KBa2BiO5 in #71, ε_biax = -1% in the (010) plane by r²SCAN → atomic volume 18.6 A^3/atom
Ca2SSe in R-3m, +0.75% uniaxial strain along [0001] by PET-MAD-S 1.6 (machine-learned potential) → atomic volume 24.8 A^3/atom
α-tin monosulfide in #62 by r²SCAN → atomic volume 25.6 A^3/atom; vs observed: volume = 24.54 Å³/atom (diffraction)
hexagonal molybdenum phosphide, ε_biax = -2% in the (11-20) plane by HISS → atomic volume 13.6 A^3/atom; vs observed: unstrained MoP (P-6m2): volume = 14.35 Å³/atom (diffraction)
RbMg4Bi3 in #123 by PET-OMat-S (machine-learned potential) → atomic volume 33.8 A^3/atom
BaAu2InSn in #119 by HSE → atomic volume 26.4 A^3/atom
ordered Hg0.25Zn0.75S in #156 by DFT-LDA → atomic volume 20.1 A^3/atom
Mn2Ge in #194 by OFR2 → atomic volume 12.4 A^3/atom